DFT results

[r²SCAN+D3(BJ)] HfSn3S8 [P-3m1, No. 164], two-dimensional crystal, 1-layer-thick film: computed band gap = 1.3 eV
[HSE06@PBE] cubic NaTaO3 [Pm-3m, No. 221]: computed band gap = 4.1 eV; vs expt.: NaTaO3 (phase not stated): band gap 4.0 eV (powder, NiO-loaded photocatalyst)
[PBEsol0] tetragonal ZrOS (100) surface, film thickness 3.6 Å: computed band gap = 3.7 eV
[DFT (PBEsol)] AgCu2Sn2 (100) surface [C2/m, No. 12], film thickness 3.9 Å: computed band gap = 0.0 eV
[DFT (r2SCAN)] SnSeS [Imma, No. 74]: computed band gap = 0.7 eV; vs expt.: SnSeS (alloy, P-3m1): band gap 1.59 eV (nanostructure, diffuse reflectance)
[DFT (PBE)] ordered Ba0.5Sr0.5F2 (100) surface [Pmn21, No. 31], film thickness 8.0 Å: computed band gap = 5.9 eV
[DFT (LDA)] Si2CGe (11-20) surface [R3m, No. 160], film thickness 8.4 Å: computed band gap = 0.0 eV
[DFT (PBE)] Na2HgO2 (110) surface [I4/mmm, No. 139], film thickness 4.9 Å: computed band gap = 2.0 eV
[DFT (LDA)] CsCl-type TiZn (110) surface, film thickness 6.6 Å: computed band gap = 0.0 eV
[vdW-DF] ordered Ga0.5Al0.5N (11-20) surface [P3m1, No. 156], film thickness 4.7 Å: computed band gap = 1.7 eV
[DFT (LDA)] BiVC2 [P3m1, No. 156], two-dimensional crystal, 1-layer-thick film: computed band gap = 0.0 eV
[GLLB-SC] Bi3SbTe4Se2, two-dimensional crystal: computed band gap = 1.8 eV
[HSE03] ordered In0.5Ga0.5As (11-20) surface [P3m1, No. 156], film thickness 6.3 Å: computed band gap = 1.3 eV; vs expt.: bulk In0.5Ga0.5As (alloy, F-43m): band gap 0.81 eV
[revPBE+D3] ordered Cd0.5Mg0.5Cl2, two-dimensional crystal: computed band gap = 4.4 eV
[DFT (PBE)] ordered Sn0.25Si0.75 [P3m1, No. 156] (remark: doubtful: so small a gap may close between the k-points): computed band gap = 0.0 eV
[GW (G0W0@PBE)] TiSiC2 [P-4m2, No. 115]: computed band gap = 1.2 eV